Calculations on Tl$_{6}$SI$_{4}$ [P4/mnc, no. 128] with r2SCAN+rVV10 yield a vibrational contribution to the free energy at 50 K of 7 meV atom⁻¹, a vibrational contribution to the free energy at 100 K of -6 meV atom⁻¹, a vibrational contribution to the free energy at 200 K of -50 meV atom⁻¹, a vibrational contribution to the free energy at 298 K of -106 meV atom⁻¹, a vibrational contribution to the free energy at 600 K of -323 meV atom⁻¹ and a vibrational contribution to the free energy at 1000 K of -670 meV atom⁻¹. With HSE06 with spin–orbit coupling, we obtain for p-type carriers in Ba$_{6}$TeSe$_{2}$S$_{3}$ [C2/m, no. 12] a thermoelectric power at room temperature and a carrier density of 1e+18 cm⁻³ of 481 uV/K, a thermoelectric power at room temperature and a carrier density of 1e+19 cm⁻³ of 286 uV/K, a thermoelectric power at room temperature and a carrier density of 1e+20 cm⁻³ of 110 uV/K and a thermoelectric power at room temperature and a carrier density of 1e+21 cm⁻³ of 23 uV/K. Calculations on Al$_{2}$CaBa$_{2}$As$_{4}$ [C2/m, no. 12] (at 600 K) with r2SCAN+rVV10 yield a median v$_{g}$ of heat-carrying phonons along the direction of lowest κ of 1.5 km s⁻¹ and a median relaxation time τ of the heat carriers in the most thermally resistive direction of 7.5 ps. With r2SCAN+U, we obtain for PtFe$_{2}$Ba$_{3}$O$_{9}$ [P6$_{3}$mc, no. 186] (at 600 K) a phonon frequency below which 50% of the heat is carried for a grain size of 100 nm of 61 cm^-1 and a phonon frequency below which 90% of the heat is carried for a grain size of 100 nm of 200 cm^-1. Calculations on p-type carriers in churchite-(Y) (YPO$_{4}$·2H$_{2}$O) with r2SCAN with spin–orbit coupling (remark: The holes are so heavy that they may hop rather than move in bands, which the calculation assumes) yield a thermoelectric power at 600 K and a carrier density of 1e+18 cm⁻³ of 856 uV/K, a thermoelectric power at 600 K and a carrier density of 1e+19 cm⁻³ of 658 uV/K, a thermoelectric power at 600 K and a carrier density of 1e+20 cm⁻³ of 460 uV/K and a thermoelectric power at 600 K and a carrier density of 1e+21 cm⁻³ of 262 uV/K. With r²SCAN, we obtain for chalcopyrite AgAlS2 [I-42d] a specific heat at constant volume at 298 K of 0.440 kJ/(kg K). With r²SCAN, we obtain for SrLiP [P6$_{3}$/mmc, no. 194] (at 300 K) a third- to second-order force ratio F$_{3}$/F$_{2}$ in percent at classical thermal displacements of 16, a percentage contribution of four-phonon processes to the scattering of heat-carrying phonons of 5 and a coherences' conductivity κ$_{C}$ as a percentage of total lattice thermal conductivity of 2. Calculations on Mg3V2O8 [Cmce] with HSE yield a high-frequency dielectric constant of 3.43, a refractive index of 1.85, a birefringence of 0.014, a normal-incidence reflectance below the band gap of 0.089 and an electronic polarizability of 15.3 Å³ per formula unit. With r2SCAN with spin–orbit coupling, we obtain for electron transport in scandium carbodiimide (Sc$_{2}$(CN$_{2}$)$_{3}$) [R$\bar{3}$c, no. 167] a thermoelectric power at 900 K and a carrier density of 1e+18 cm⁻³ of -848 uV/K, a thermoelectric power at 900 K and a carrier density of 1e+19 cm⁻³ of -650 uV/K, a thermoelectric power at 900 K and a carrier density of 1e+20 cm⁻³ of -452 uV/K and a thermoelectric power at 900 K and a carrier density of 1e+21 cm⁻³ of -254 uV/K. Calculations on lanthanum orthoantimonate (LaSbO$_{4}$) [P2$_{1}$/c, no. 14] with r²SCAN yield an O a-axis RMS displacement at 298 K of 0.099 angstrom, a root mean square displacement (RMSD) of O along the crystallographic b axis at 298 K of 0.099 angstrom and a root-mean-square displacement of oxygen along the c axis at 298 K of 0.091 angstrom. Calculations on Al$_{2}$Sr$_{3}$N$_{4}$ [Pnna, no. 52] with r²SCAN (remark: without LO-TO splitting) yield a maximum zone-center phonon frequency (no LO-TO splitting) of 729 cm^-1. Calculations on Ga$_{2}$MgTe$_{4}$ [I$\bar{4}$, no. 82] with r2SCAN+rVV10 yield a volume per atom of 32 Å³ per atom. With r2SCAN with spin–orbit coupling, we obtain for p-type carriers in PdPb$_{2}$Cl$_{6}$ [P2$_{1}$/c, no. 14] a thermoelectric power at 600 K and a carrier density of 1e+18 cm⁻³ of 749 uV/K, a thermoelectric power at 600 K and a carrier density of 1e+19 cm⁻³ of 551 uV/K, a thermoelectric power at 600 K and a carrier density of 1e+20 cm⁻³ of 352 uV/K and a thermoelectric power at 600 K and a carrier density of 1e+21 cm⁻³ of 150 uV/K. Calculations on PtAgSr$_{3}$O$_{6}$ [R$\bar{3}$c, no. 167] with r²SCAN yield a Pt–O nearest-neighbor distance of 2.01 angstrom, an Ag–O nearest-neighbor distance of 2.41 angstrom and a Sr–O nearest-neighbor distance of 2.55 angstrom. Calculations on orthorhombic perovskite lanthanum chromite with r2SCAN+U and HSE06 yield a high-frequency dielectric constant of 4.92, a lattice contribution to the permittivity ε$_{latt}$ of 16.9, a refractive index of 2.22, a birefringence of 0.025, a normal-incidence reflectance below the band gap of 0.143 and an electronic polarizability of 7.97 Å³ per formula unit. With r2SCAN with spin–orbit coupling, we obtain for electron transport in SnTiO$_{4}$ [Cm, no. 8] a thermoelectric power at room temperature and a carrier density of 1e+18 cm⁻³ of -538 uV/K, a thermoelectric power at room temperature and a carrier density of 1e+19 cm⁻³ of -341 uV/K, a thermoelectric power at room temperature and a carrier density of 1e+20 cm⁻³ of -161 uV/K and a thermoelectric power at room temperature and a carrier density of 1e+21 cm⁻³ of -56 uV/K. With r2SCAN with spin–orbit coupling, we obtain for electron transport in chalcopyrite AlInAs$_{2}$ a thermoelectric power at 900 K and a carrier density of 1e+18 cm⁻³ of -359 uV/K, a thermoelectric power at 900 K and a carrier density of 1e+19 cm⁻³ of -193 uV/K and a thermoelectric power at 900 K and a carrier density of 1e+20 cm⁻³ of -160 uV/K. Calculations on electron transport in Sr$_{3}$BO$_{3}$P [P6$_{3}$/mmc, no. 194] with HSE06 with spin–orbit coupling yield a thermoelectric power at 900 K and a carrier density of 1e+18 cm⁻³ of -578 uV/K, a thermoelectric power at 900 K and a carrier density of 1e+19 cm⁻³ of -385 uV/K, a thermoelectric power at 900 K and a carrier density of 1e+20 cm⁻³ of -227 uV/K and a thermoelectric power at 900 K and a carrier density of 1e+21 cm⁻³ of -137 uV/K. Calculations on Zn2GeSiAs4 [I-42m] with r²SCAN yield a root-mean-square displacement of arsenic along the c axis at 298 K of 0.085 angstrom and a u$_{rms}$ of As perpendicular to c at 298 K of 0.087 angstrom. Calculations on electron transport in GaZnAgSe$_{3}$ [Cm, no. 8] with r2SCAN with spin–orbit coupling (remark: The undoped crystal's own electrons and holes change the coefficient by 10 μV/K or more up to 10¹⁸ per cm³ at 900 K, and the second set's often at heavier doping and lower temperature too. Those values hang on the gap, and on giving electrons and holes the same relaxation time. r2SCAN usually makes a gap too narrow. HSE06 gives these bands a gap of 1.14 eV) yield a thermoelectric power at 600 K and a carrier density of 1e+18 cm⁻³ of -305 uV/K, a thermoelectric power at 600 K and a carrier density of 1e+19 cm⁻³ of -136 uV/K and a thermoelectric power at 600 K and a carrier density of 1e+20 cm⁻³ of -47 uV/K. With r²SCAN, we obtain for calcium heptafluorotantalate (CaTaF$_{7}$) [P2$_{1}$/m, no. 11] a max. polar LO freq. of 669 cm^-1. Calculations on MgBi$_{2}$Se$_{4}$ [R$\bar{3}$m, no. 166] with r2SCAN with spin–orbit coupling (remark: The undoped crystal's own electrons and holes change the coefficient by 10 μV/K or more up to 10¹⁸ per cm³ at 600 K and up to 10¹⁹ at 900 K, and the second set's often at heavier doping and lower temperature too. Those values, of which some even have their sign reversed, hang on the gap, and on giving electrons and holes the same relaxation time. r2SCAN usually makes a gap too narrow. HSE06 gives these bands a gap of 0.51 eV) yield an intrinsic electrical conductivity divided by the relaxation time at room temperature of 0.00046 ×10¹⁸ per Ω m s, an intrinsic electrical conductivity divided by the relaxation time at 600 K of 0.052 ×10¹⁸ per Ω m s and an intrinsic electrical conductivity divided by the relaxation time at 900 K of 0.32 ×10¹⁸ per Ω m s. With r2SCAN+rVV10, we obtain for SnAu$_{2}$BaSe$_{4}$ [I222, no. 23] a vibrational contribution to the free energy at 50 K of 19 meV atom⁻¹, a vibrational contribution to the free energy at 100 K of 11 meV atom⁻¹, a vibrational contribution to the free energy at 200 K of -20 meV atom⁻¹, a vibrational contribution to the free energy at 298 K of -62 meV atom⁻¹, a vibrational contribution to the free energy at 600 K of -236 meV atom⁻¹ and a vibrational contribution to the free energy at 1000 K of -526 meV atom⁻¹. Calculations on NiGd$_{2}$BaO$_{5}$ [Immm, no. 71] with r2SCAN+U (remark: without LO-TO splitting) yield a maximum zone-center phonon frequency (no LO-TO splitting) of 738 cm^-1. Experiment gives NiGd2BaO5 (Immm) a highest zone-centre phonon of 739 cm⁻¹ (single crystal, 300 K, infrared reflectivity). With r2SCAN with spin–orbit coupling, we obtain for electron transport in TiPb$_{3}$O$_{5}$ [P2$_{1}$, no. 4] a thermoelectric power at room temperature and a carrier density of 1e+18 cm⁻³ of -605 uV/K, a thermoelectric power at room temperature and a carrier density of 1e+19 cm⁻³ of -408 uV/K, a thermoelectric power at room temperature and a carrier density of 1e+20 cm⁻³ of -222 uV/K and a thermoelectric power at room temperature and a carrier density of 1e+21 cm⁻³ of -65 uV/K. Calculations on rubidium tetraperoxoniobate (Rb$_{3}$Nb(O$_{2}$)$_{4}$) [I$\bar{4}$2m, no. 121] with r²SCAN yield a NLO coefficient d$_{powder}$ of 0.67 pm/V, a largest second-harmonic generation d coefficient for all-parallel polarisations of 0.92 pm/V and a Miller's rule coefficient Δ of 0.144 pm/V. With r²SCAN, we obtain for magnesium orthotitanate (Mg$_{2}$TiO$_{4}$) [P4$_{1}$22, no. 91] (at 300 K) a lattice contribution to the thermal conductivity parallel to a of 13 W m⁻¹ K⁻¹, a κ$_{L}$ along b of 13 W m⁻¹ K⁻¹ and a lattice thermal conductivity κ$_{l}$ in the c direction of 13 W m⁻¹ K⁻¹. With r2SCAN+rVV10, we obtain for tetragonal CsAuCl3 perovskite [I4/mmm] (at 300 K) a third- to second-order force ratio F$_{3}$/F$_{2}$ in percent at classical thermal displacements of 23, a percentage contribution of four-phonon processes to the scattering of heat-carrying phonons of 23 and a coherences' conductivity κ$_{C}$ as a percentage of total lattice thermal conductivity of 22. Calculations on electron transport in Ba$_{2}$Se$_{3}$S [P1, no. 1] with r2SCAN with spin–orbit coupling (remark: The undoped crystal's own electrons and holes change the coefficient by 10 μV/K or more up to 10¹⁸ per cm³ at 900 K, and the second set's often at heavier doping and lower temperature too. Those values hang on the gap, and on giving electrons and holes the same relaxation time. r2SCAN usually makes a gap too narrow. HSE06 gives these bands a gap of 1.67 eV) yield a thermoelectric power at 900 K and a carrier density of 1e+18 cm⁻³ of -653 uV/K, a thermoelectric power at 900 K and a carrier density of 1e+19 cm⁻³ of -497 uV/K, a thermoelectric power at 900 K and a carrier density of 1e+20 cm⁻³ of -299 uV/K and a thermoelectric power at 900 K and a carrier density of 1e+21 cm⁻³ of -107 uV/K. With r2SCAN+rVV10, we obtain for red mercuric iodide a Hg-projected ⟨ω$_{ph}$⟩ of 59 cm^-1 and an I-projected ⟨ω$_{ph}$⟩ of 76 cm^-1. Calculations on AgCs$_{2}$I$_{3}$ [Pnma, no. 62] with r2SCAN+rVV10 yield an upper limit of the phonon spectrum of 120 cm^-1, a frequency of the uppermost LO branch as q → 0 of 120 cm^-1, a centroid of the phonon DOS of 62 cm^-1, a Θ$_{D}$ from the first moment of the phonon DOS of 119 K, a widest gap in the phonon density of states of 0 cm^-1 and a zero-point energy of 11.5 meV atom⁻¹. Calculations on SmTlS$_{2}$ [R$\bar{3}$m, no. 166] with r2SCAN+rVV10 yield a mean onsite force constant of the thallium atoms of 26 N/m, a mean onsite force constant of the samarium atoms of 130 N/m and a mean onsite force constant of the sulfur atoms of 86 N/m.